formula & symmetry & system & method & remark & mean electron effective mass [electron masses] & measured \\
\hline
h-BN & - & - & rVV10 & - & 0.55 & - \\
WSSe & Cm & [010] axis strained uniaxially by +3% & GFN1-xTB (tight binding) & doubtful & 0.69 & - \\
ilmenite-type ZnSnO$_{3}$ & - & (0001) biaxial strain, ε = +3% & DFT-PBE & - & 0.15 & - \\
SnGeSeTe & R3m & - & PW91 & - & 0.27 & - \\
ScGaAl2O6 & Pm & - & DFT-PBEsol & - & 0.41 & - \\
Sc$_{2}$InGaO$_{6}$ & R3 & (0001) biaxial strain, ε = +1.5% & DFT (LDA) & - & 0.44 & - \\
LaYV$_{2}$O$_{8}$ & I-4m2 & - & DFT (r2SCAN) & - & 1.22 & - \\
YScIn2N4 & Pm & +1.5% biaxial strain in the (001) plane & DFT (r2SCAN) & - & 0.23 & - \\
BaB$_{2}$S$_{4}$ & Cc & (100) biaxial strain, ε = -1.2% & DFT-PBEsol & - & 1.16 & - \\
HfSnSeS3 & - & sheet, +1.6% uniaxial strain in its plane, at right angles to a shortest lattice vector & DFT (r2SCAN) & - & 0.33 & - \\
KBiZr$_{2}$O$_{6}$ & Pmm2 & - & optB86b-vdW & doubtful & 1.36 & - \\
TiPtS$_{4}$ & P2/m & - & DFT (r2SCAN) & doubtful & 0.44 & - \\
Ga$_{3}$AlAs$_{4}$ & Pm & (001) biaxial strain, ε = +2% & DFT-PBEsol & doubtful & 0.08 & - \\
ScAsO$_{4}$ & I-4 & - & optB86b-vdW+U & - & 0.96 & - \\
CdSnO$_{3}$ & C2/m & (100) biaxial strain, ε = -0.8% & DFT (LDA) & - & 0.18 & - \\
Li$_{2}$PdH$_{4}$ & I4/mmm & - & DFT (r2SCAN) & - & 0.35 & - \\
MgCd$_{3}$ZnTe$_{5}$ & Cm & (001) biaxial strain, ε = +1% & DFT (r2SCAN) & - & 0.12 & - \\
TaNbV2O10 & Pm & - & DFT-PBEsol & - & 1.29 & - \\
KScHf$_{2}$O$_{6}$ & Amm2 & - & DFT-PBEsol & doubtful & 1.86 & - \\
HfO2 & Pca21 & +1.6% uniaxial strain along [010] & DFT-PBE & - & 1.82 & - \\
Cs$_{2}$AgYCl$_{6}$ & Fm-3m & - & WC & doubtful & 0.48 & - \\
alpha-Ga2O3 & R-3c & - & PBE+D3(BJ) & - & 0.21 & Ga2O3 (alpha (corundum, rhombohedral), R-3c): electron mass 0.316 m_e (film, along c, infrared ellipsometry) \\
MgZnSe$_{2}$ & Cm & - & DFT-PBEsol & - & 0.14 & - \\
TiSi$_{4}$C$_{5}$ & P3m1 & - & DFT-PBEsol & - & 1.18 & - \\